NiZr3Hf3Sb2 (space group P31m), neutral Zr on the Hf site (ZrHf), 27-atom cell, from the pure elements
functional: DFT-HSE06
remark: doubtful: it includes the strain energy of another functional's geometry
formation enthalpy: -0.04 eV

ZrLu2O5 (space group Cmcm), (001)-oriented surface, 5.4 Å film
functional: r²SCAN+D3(BJ)
theoretical energy band gap: 3.21 eV

AlGa2Ta (space group I4/mmm), (100)-oriented surface, 15.2 Å film
functional: HSE03
remark: doubtful: it includes the strain energy of another functional's geometry
γ_surf: 1.73 J/m²

Sn2CdPbTe2Se2 (space group Pmmm)
functional: PET-OMat-S (machine-learned potential)
ΔEf: -0.36 eV per atom

GaAlSr2P4O16 (space group C2/m)
functional: DFT-r2SCAN
DOS within ~0.4 eV of EF: 0.604 states/eV per atom
excess enthalpy over a mechanical mixture of C2/m SrGaP2O8 and C2/m SrAlP2O8: 1.734 meV/atom

UPO4Cl (space group Cmcm)
functional: v2-sregTM
remark: doubtful
DOS within ~0.4 eV of EF: 0.405 states/eV per atom
spin polarisation near the Fermi level: 99.74 %

AuLiP2 (space group C2/m)
functional: r²SCAN+SOC
hole effective mass mh* harmonically averaged over directions: 0.300 mₑ

In3Pd2Mg2 (space group C2/m), (100)-oriented surface, 9.1 Å film
functional: DFT-PBEsol
workfunction: 3.99 eV

CoTi5 (space group P6_3/mmc), (10-10)-oriented surface, 4.7 Å film
functional: DFT-HSE06
remark: doubtful: it includes the strain energy of another functional's geometry
γ_surf: 1.77 J/m²

permanganate of potash (space group Pnma), (001)-oriented surface, 11.1 Å film
functional: DFT-PBEsol
γ_surf: 0.12 J/m²

Ag8Cr (space group I4/mmm)
functional: PET-OMat-S (machine-learned potential)
c44: 35.84 GPa
Poisson's ratio (Voigt–Reuss–Hill average): 0.371
isotropic aggregate VP: 3.474 km/s
transverse acoustic velocity vT in polycrystalline form: 1.574 km/s
Debye temperature from elastic constants: 202.8 K

Al4GaP2As3 (space group I-4m2)
functional: M06-SX
theoretical widest gap in the density of states around EF: 2.346 eV
theoretical energy gap between occupied and unoccupied states: 2.346 eV

ZnTe (space group F-43m), Co substituting for Zn, 1 in 27
functional: r²SCAN+rVV10
total spin moment per cell: 3 Bohr magnetons
maximum spin magnetic moment on a single atom: 2.348 Bohr magnetons

Ba4Mg2RhCu (space group P-6m2), Au substituting for Cu, 1 in 4
functional: DFT-PBEsol
substitution energy: -1.58 eV

Cd4MgSeTe4 (space group Cm)
functional: DFT-HSE06
theoretical widest gap in the density of states around EF: 1.791 eV
theoretical energy gap between occupied and unoccupied states: 1.791 eV

In7PAs6 (space group P1), substitutional Sb impurity at the As site (SbAs) (site 2 of 6), 1 in 12
functional: DFT-r2SCAN
substitution energy: 0.47 eV

barium cobaltate (space group Cmcm)
functional: r²SCAN+rVV10
maximum spin magnetic moment on a single atom: 1.986 Bohr magnetons
observed: BaCoO3 (hexagonal, chains of face-sharing CoO6 octahedra, P63/mmc): ordered moment = 0.53 μB (for Co, neutron powder diffraction)

In2SnS (space group I-42d), (110) surface, 4.4 Å film
functional: DFT-PBEsol
γ_surf: 0.31 J/m²

Ni2MnO4 (space group Fd-3m)
functional: DFT-r2SCAN
remark: doubtful: two programs disagree under PBEsol
DOS within ~0.4 eV of EF: 0.425 states/eV per atom
maximum spin magnetic moment on a single atom: 3.662 Bohr magnetons

GaPd2La (space group R-3m), substitutional Zn impurity at the Ga site (ZnGa), 1 in 8
functional: MACE-MPA-0 (machine-learned potential)
substitution energy: 0.34 eV

Cu2SnTe3 (space group Imm2), Hg substituting for Cu, 1 in 10
functional: DFT-r2SCAN
DOS within ~0.4 eV of EF: 0.291 states/eV per atom

AgTi3Te6 (space group R-3)
functional: PET-OMAD-S (machine-learned potential)
Voigt–Reuss–Hill shear modulus: 21.29 GPa
VRH Young's modulus: 54.51 GPa
c11: 82.75 GPa
c12: 33.32 GPa
c13: 30.98 GPa
c33: 41.18 GPa

L12 Ni3Ge (space group Pm-3m), substitutional Zn impurity at the Ge site (ZnGe), 1 in 8
functional: DFT (LDA)
DOS within ~0.4 eV of EF: 0.875 states/eV per atom

Al2Cu2Ni, (0001)-cut slab, about 10 Å thick (on the ordered crystal's own axes), with Mg for the outermost Al
functional: DFT (LDA)
net spin moment: 0.00 μB per atom

In3Sr7O2 (space group P2/m), substitutional Sn impurity at the In site (SnIn) (next to 2 In and 10 Sr), 1 in 6
functional: DFT-PBEsol
substitution energy: -0.63 eV

ZrGa2Al (space group I-4m2), (100) surface, 7.7 Å film
functional: MS-B86bl
DOS within ~0.2 eV of EF: 0.532 states/eV per atom

ZnTi2N (space group P6_3/mmc), substitutional Hf impurity at the Ti site (HfTi), 1 in 16
functional: r²SCAN+SOC
DOS within ~0.4 eV of EF: 0.483 states/eV per atom

Cd3BeS2Te2 (space group R3m), (11-20)-oriented surface, 10.5 Å film
functional: DFT-HSE06
theoretical direct gap Eg,dir: 2.143 eV

MgYIr4 (space group F-43m), Pt substituting for Ir, 6.25% Pt
functional: DFT-PBEsol
remark: doubtful: the k-mesh, or the interpolation on it, may be too coarse
DOS within ~0.4 eV of EF: 0.777 states/eV per atom

Pb8S3Se3Te2 (space group Pm), neutral Se-site vacancy (VSe) (site 1 of 3), 32-atom cell, from the pure elements
functional: DFT-PBEsol
formation enthalpy: 2.15 eV

Bi3SbTe6 (space group P2_1/m), substitutional Sn impurity at the Bi site (SnBi) (site 2 of 3), 1 in 12
functional: DFT (LDA)
remark: doubtful: it includes the strain energy of another functional's geometry
substitution energy: 0.11 eV

Al3InN3As (space group Pm), substitutional Se impurity at the As site (SeAs), 1 in 4
functional: DFT-PBEsol
DOS within ~0.4 eV of EF: 0.104 states/eV per atom